When Ge3N4 in P31c is calculated with PBE, the calculated largest spacing between adjacent energy levels near the Fermi level is 1.989 eV and the calculated E_LUMO − E_HOMO is 1.989 eV. We ran PET-OMat-S (machine-learned potential) on the (100) surface of YNiSi3 in #65 (7.8 Å thick) and found that its surface energy σ is 1.46 J m⁻². When YSc2In2N5 in #107 is calculated with PET-OMat-S (machine-learned potential), the elastic constant C44 is 114.6 GPa, the VRH Poisson's ratio is 0.238, the polycrystalline longitudinal sound velocity is 6.993 km s⁻¹, the polycrystalline transverse sound velocity is 4.101 km s⁻¹ and the elastic Debye temperature θD is 577.9 K. When the (100) surface of HfZrO4 in #119 (6.0 Å thick) is calculated with PBEsol, the average distance from each atom to its closest neighbor is 1.982 angstrom, the vertical distance between the film's topmost and bottommost nuclei is 4.832 angstrom and the shortest interatomic distance is 1.904 angstrom. We ran PBE on GeCSi6 in #146 and found that its D(E) averaged from about 0.4 eV below to about 0.4 eV above EF is 0.151 states/eV per atom and its mixing energy relative to GeSi3 and CSi3 in the R-3 structure is 92.80 meV/atom. When a neutral C-on-Si antisite defect (CSi) in SiC3 in #160 (biaxially strained by -0.75% in the (0001) plane ({111} in cubic notation), cell of 28 atoms, silicon-rich conditions) is calculated with PET-OMat-S (machine-learned potential), the energy of formation is -0.48 eV. We ran PBEsol on a neutral Sr-on-Sn antisite defect (SrSn) in SrSnO3 in #74 (30 atoms per supercell, pure elements as reference) and found that its energy of formation is 3.40 eV. When r-BN in R3m is calculated with TPSS, the harmonic mean of the directional hole effective masses is 0.913 m_e. When a neutral S vacancy (site 1 of 3) in W2S3Se in Pmm2 (24-atom cell, from the pure elements) is calculated with PBE+D3(BJ), the energy of formation is 3.41 eV. When Sn at the P position (SnP) (site 2 of 3) in InGa5P3As3 in #6 (substitution level 1/6) is calculated with PBEsol, the ΔE_sub is 1.65 eV. When a sheet of VSnS2Se2 in Pm (1 layer) is calculated with PBE+D3(BJ), the D(E) averaged from about 0.2 eV below to about 0.2 eV above EF is 0.468 states/eV per atom, the spin polarization near the Fermi level is 54.86 % and the maximum spin magnetic moment on a single atom is 0.887 Bohr magnetons. When a neutral Mg vacancy (VMg) in Li2MgPb in #225 (32 atoms per supercell, pure elements as reference) is calculated with r2SCAN (remark: doubtful), the energy of formation is -0.01 eV. When the (11-20) surface of CuPt-ordered InGaP2 in #160 (8.0 Å thick) is calculated with r2SCAN, the electron affinity (EA) is 3.97 eV. When the (11-20) surface of B2NP in #156 (8.6 Å thick) is calculated with PBEsol, the IP is 4.72 eV. When NaAlGe in P4/nmm is calculated with optB86b-vdW, the D(E) averaged from about 0.2 eV below to about 0.2 eV above EF is 0.134 states/eV per atom. When In at the Cd position (InCd) in beta-H2CdO2 (1 in every 6, with +1% equibiaxial strain parallel to (0001) in the ordered crystal's frame) is calculated with rev-vdW-DF2, the ΔE_sub is -0.04 eV. When a neutral Xe interstitial in LaRu4P12 in Im-3 (34-atom cell) is calculated with PBEsol, the D(E) averaged from about 0.4 eV below to about 0.4 eV above EF is 0.151 states/eV per atom. When a neutral Al vacancy (VAl) in ScGa2AlO6 in #146 (40 atoms per supercell, pure elements as reference) is calculated with PBE, the energy of formation is 11.28 eV. When the (001) surface of alpha-cristobalite SiO2 in #92 (8.9 Å thick) is calculated with PBE, the average distance from each atom to its closest neighbor is 1.596 angstrom, the vertical distance between the film's topmost and bottommost nuclei is 8.129 angstrom and the shortest interatomic distance is 1.527 angstrom. When Zr2ScN3 in #71 is calculated with WC (remark: doubtful: it includes the strain energy of another functional's geometry), the heat of formation is -2.04 eV per atom. When a neutral O vacancy (Vac_O) (2-fold site) in pucherite (BiVO4) (48 atoms per supercell) is calculated with PBE, the mean outward NN displacement Δr around the defect is 0.145 angstrom and the greatest distance moved by any host atom is 1.007 angstrom. When a neutral Ge vacancy (VGe) in ZnGeN2 in #166 (28 atoms per supercell) is calculated with r2SCAN, the mean outward NN displacement Δr around the defect is 0.224 angstrom and the greatest distance moved by any host atom is 0.225 angstrom. When InGaN2 in #156 is calculated with HSE06@PBE, the calculated largest spacing between adjacent energy levels near the Fermi level is 1.357 eV and the calculated E_LUMO − E_HOMO is 1.357 eV. In the lab, In0.5Ga0.5N (alloy, wurtzite, P63mc) shows a band gap of 1.75 eV (film, 295 K, optical absorption). We ran HSE06 on the (010) surface of Os2P2NCl in Pc (5.6 Å film) and found that its calculated lowest direct band-gap energy E_dir is 1.253 eV.